[DFT (PBE)] Be5Fe2Al4 [C2/m], (001) in-plane biaxial strain of -1.2%: volume = 11.1 Å³ per atom
[PBE+D3(BJ)] Hf3ZrSe5Te3 [Pm], (001) in-plane biaxial strain of -3%: energy relative to the unstrained cell = 15.80 meV/atom, mean in-plane stress, positive in tension = -3.192 GPa
[DFT (PBE)] B2 RbCl, (110) in-plane biaxial strain of -1% (remark: doubtful): hole mass (harmonic mean over directions) = 1.410 m_e
[DFT (LDA)] SnZnO2 [P21/m]: calculated smallest direct gap = 1.421 eV
[DFT (PBE)] CdSiO3 [R32]: volume = 10.6 Å³ per atom [expt.: CdSiO3 (P21/c): volume = 12.62 Å³/atom (293 K, diffraction)]
[DFT (PBE)] LiBiI4 [Imma], (001) in-plane biaxial strain of +1% (remark: doubtful): hole mass (harmonic mean over directions) = 1.751 m_e
[DFT (PBEsol)] AgBiO2 [P4mm] (remark: doubtful): lattice constant c = 3.653 Å
[LAK] Ti2NbN3 [I4/mmm]: volume = 10.2 Å³ per atom
[DFT (PBEsol)] InAlO3 [P63/mmc]: calculated smallest direct gap = 2.596 eV
[rev-vdW-DF2] SnGeSSe [Pmc21], (001)-plane biaxial strain: +2%, cell clamped out of plane: hole mass (harmonic mean over directions) = 0.401 m_e, energy relative to the unstrained cell = 4.804 meV/atom, mean in-plane stress, positive in tension = 1.616 GPa
[mBJ] SnHfO4 [Cmmm]: calculated band gap = 3.90 eV
[DFT (r2SCAN)] Ta2NbSi6 [C222], -3% biaxial strain in the (001) plane: lattice constant a = 4.642 Å, lattice constant b = 8.041 Å, lattice constant c = 6.643 Å, density = 8.349 g/cm³, mean distance to the nearest neighbour = 2.570 Å, shortest distance from Ta to its first shell of neighbours = 2.600 Å
[DFT (PBEsol)] FePt2Ni3 [P4/mmm], (001) in-plane biaxial strain of +1%: net moment = 0.88 μB per atom
[DFT (PBE)] A15 V3Pt, (110) in-plane biaxial strain of +1.5%: density of states within about 0.2 eV of the Fermi level = 1.410 states/eV per atom, energy relative to the unstrained cell = 6.701 meV/atom, mean in-plane stress, positive in tension = 5.223 GPa
[DFT (PBE)] SnGeSi8 [R3m], (0001)-plane biaxial strain: +1.5%, cell clamped out of plane: energy relative to the unstrained cell = 5.736 meV/atom, mean in-plane stress, positive in tension = 2.752 GPa
[DFT (PBEsol)] NbW3C2N2 [Pmm2]: energy of formation = -0.53 eV per atom
[DFT (PBEsol)] marcasite-type RuSb2, (100) in-plane biaxial strain of -1.5%: lowest optical phonon at the zone centre (negative if imaginary) = 86.53 cm⁻¹
[DFT (PBE)] TiNbCo6 [P4/mmm]: calculated band gap = 0.00 eV
[PET-MAD-S 1.6 (machine-learned potential)] Ni2AsBi [P-6m2], +1.5% biaxial strain in the (0001) plane: volume = 16.9 Å³ per atom
[DFT (PBE)] Cd3F2Br4 [I4/mmm], under an applied pressure of 3 GPa: volume = 28.8 Å³ per atom
[PET-OMat-S (machine-learned potential)] In2TlGaTe4 [I222], -1.2% biaxial strain in the (100) plane: energy relative to the unstrained cell = 0.986 meV/atom, mean in-plane stress, positive in tension = -0.420 GPa
[DFT (r2SCAN)] PtZnSi2 [P-3m1]: density of states at the Fermi level = 0.403 states/eV per atom, mean Fermi velocity = 8.043 10⁵ m/s
[DFT (PBEsol)] MgCo2O3 [P3m1]: energy of formation = -1.26 eV per atom
[PET-OMAD-S (machine-learned potential)] MgPbSe2 [R-3m]: energy of formation = -0.87 eV per atom
[DFT (r2SCAN)] Al2AsSb [P4/mmm], at 4 GPa: change in volume = -4.700 %
[PET-OMat-S (machine-learned potential)] GePdNi2Si4 [Pm]: volume = 15.0 Å³ per atom
[PET-MAD-S 1.6+D3(BJ) (machine-learned potential)] Na4AgF3Br2 [Immm]: lowest optical phonon at the zone centre (negative if imaginary) = -102.8 cm⁻¹
[MACE-MPA-0 (machine-learned potential)] Ba2TiMnSb4 [I-4m2], shear strain of +0.75% between the [110] and [001] directions: energy relative to the unstrained cell = -0.886 meV/atom, shear stress = 0.116 GPa
[DFT (LDA)] MoRu2Al [Fm-3m]: volume = 13.6 Å³ per atom
[DFT (LDA)] ZrSnS4 [P3m1], shear strain of +3% between the [1-100] and [0001] directions: calculated band gap = 0.64 eV
[DFT (PBEsol)] T2-V5B2Si, (100) in-plane biaxial strain of -1.6%: calculated band gap = 0.00 eV
[DFT (PBEsol)] TiMo2SnS8 [C2/m]: lowest optical phonon at the zone centre (negative if imaginary) = -48.15 cm⁻¹